La₄CoFeTi₂Ge₂N₆ (P4̄m2) / r2SCAN / G-modulus: 63 GPa / modulus of elasticity in tension: 158 GPa
Mn₃PdF₈ (Cmmm) / r2SCAN+U / G-modulus: 26 GPa / modulus of elasticity in tension: 73 GPa
La2FeVO6 (P21/c) / r2SCAN+U / G-modulus: 74 GPa / modulus of elasticity in tension: 193 GPa
Cu₂FeGaRh₂O₇ (R3m) / r2SCAN+U+rVV10 / G-modulus: 51 GPa / modulus of elasticity in tension: 141 GPa
TiSe₂ (P3̄1m) / r2SCAN+rVV10 / G-modulus: 48 GPa / modulus of elasticity in tension: 122 GPa
Fe₃O₄ (C2/m) / r2SCAN+U / G-modulus: 66 GPa / modulus of elasticity in tension: 177 GPa [experiment: Fe3O4 (Fd-3m): shear modulus 55.5 GPa (ultrasonic interferometry in a multi-anvil press); Fe3O4 (magnetite, Fd-3m): Young's modulus 219 GPa (mineral average)]
Hg2SnSiAs4 (I-4) / r2SCAN+rVV10 / G-modulus: 29 GPa / modulus of elasticity in tension: 75 GPa
Ba₂Ta₄Se₃S₅ (Pm) / r2SCAN+rVV10 / G-modulus: 28 GPa / modulus of elasticity in tension: 74 GPa
LaPdCu₂ (Cmcm) / r2SCAN+rVV10 / G-modulus: 23 GPa / modulus of elasticity in tension: 65 GPa
MnO (P6₃/mmc) / r2SCAN+U / G-modulus: 58 GPa / modulus of elasticity in tension: 156 GPa [experiment: MnO (Fm-3m): shear modulus 68.3 GPa (300 K); MnO (cubic, Fm-3m): Young's modulus 173 GPa (polycrystal, 293 K, isotropic average from single-crystal data)]
ZnMnO2 (I-42d) / r2SCAN / G-modulus: 30 GPa / modulus of elasticity in tension: 84 GPa
MnFe₃B₃ (Pnma) / r2SCAN / G-modulus: 162 GPa / modulus of elasticity in tension: 396 GPa
RuCuZn₂ (Fm3̄m) / r2SCAN / G-modulus: 61.8 GPa / modulus of elasticity in tension: 166 GPa
Fr₂PtSb₂ (Cmcm) / r2SCAN+rVV10 / G-modulus: 8 GPa / modulus of elasticity in tension: 20 GPa
K3Ni3GeTa3O17 (P3m1) / r2SCAN / G-modulus: 116 GPa / modulus of elasticity in tension: 292 GPa
YNi₉In₂ (P4/mbm) / r2SCAN / G-modulus: 69 GPa / modulus of elasticity in tension: 181 GPa